Computed values

tephroite (manganese orthosilicate); revPBE; compression modulus: 106 GPa; vs measured: bulk modulus = 128.8 GPa (olivine, single crystal, 298 K, adiabatic, Hill average of single-crystal constants, resonance)
corundum-type vanadium sesquioxide; hybrid DFT (HSE06); E_form: -2.77 eV/atom; vs measured: formation enthalpy = -296 kcal/mol, or -2.57 eV/atom (298 K)
Ce15B8N25 (space group R-3c); revPBE+D3; calculated energy gap: 0.00 eV
Co₂B (dicobalt boride) (space group I4/mcm); r²SCAN-L; spin moment per Co atom: 1.28 μB; vs measured: ordered moment = 0.81 μB (single crystal, for Co, magnetometry)